Simulation summary

BC6 in R-3m
functional: r2SCAN
bulk modulus: 391 GPa

CrNbO4 (chromium niobium oxide) in I41md
functional: r2SCAN
bulk modulus: 224 GPa
measured: CrNbO4 (alloy, P42/mnm): bulk modulus 180 GPa